DFT results

## copper chromium disulfide [#166]
r2SCAN results
largest spin moment on one atom: 2.986 μB
measured: CuCrS2 (R3m): ordered moment 2.37 μB (for Cr, by neutron diffraction)

## LiO12Te3V [#3]
PBE+U results
largest spin moment on one atom: 0.000 μB

## Ba2Mn2O5 [#46]
PBE+U results
largest spin moment on one atom: 4.110 μB

## TaCr3O8 [Pc]
r2SCAN results
largest spin moment on one atom: 2.670 μB

## InLa2O6Ti [#148]
LDA results
largest spin moment on one atom: 0.585 μB

## chromium tantalate [#109], +1% biaxial strain in the (001) plane
PBE results
largest spin moment on one atom: 2.984 μB

## manganese carbonate [#167], on the lattice of ZnCO3
PBEsol+U results
largest spin moment on one atom: 4.615 μB
measured: unstrained MnCO3 (calcite, R-3c): ordered moment 5 μB (for Mn)

## Cu4MnO8V3 [#166]
PBE+U results
largest spin moment on one atom: 4.440 μB